compound & symmetry & case & functional & remark & result & experiment \\
\hline
Ga$_4$NP$_2$As & P3m1 & - & HSE06 & - & calculated bandgap energy 0.0 eV & - \\
γ-GaSe & R3m & +1% uniaxial strain along [11-20] & HSE06+D3 & - & calculated E$_g$^dir 1.801 eV; harmonic mean of the directional hole effective masses 0.348 m_e & GaSe (phase not stated): hole mass = 0.5 m_e (density-of-states, approximate value, p-type, Hall constant); unstrained GaSe (R3m): band gap = 2.0 eV \\
Zr$_3$VGa$_2$C$_2$ & P$\bar{3}$m1 & - & PBEsol & - & near-Fermi-level density of states (DOS, window half-width ≈ 0.4 eV) 0.474 states/eV per atom & - \\
Zn4ScAlO7 & P63/mmc & - & MACE-MPA-0 (machine-learned potential) & - & formation enthalpy -2.3 eV/atom & - \\
D022 tantalum trialuminide & - & - & MACE-MPA-0 (machine-learned potential) & - & B$_0$ 161 GPa & - \\
C$_{14}$H$_4$Se$_{12}$ & P$\bar{1}$ & - & r²SCAN+D3(BJ) & - & unit-cell parameter a 6.441 Å; length of lattice vector b 6.585 Å; c-axis lattice parameter 12.87 Å; crystallographic density D$_x$ 3.601 g cm⁻³; average distance from each atom to its closest neighbor 1.493 Å & - \\
Mg3Cu3Sb4 & P-43m & - & LDA & - & near-Fermi-level density of states (DOS, window half-width ≈ 0.2 eV) 0.386 states/eV per atom & - \\
C$_4$H$_5$ClN$_2$O$_4$ & P2$_1$/c & P = 3 GPa & rVV10 & doubtful & harmonic mean of the directional hole effective masses 7.498 m_e & - \\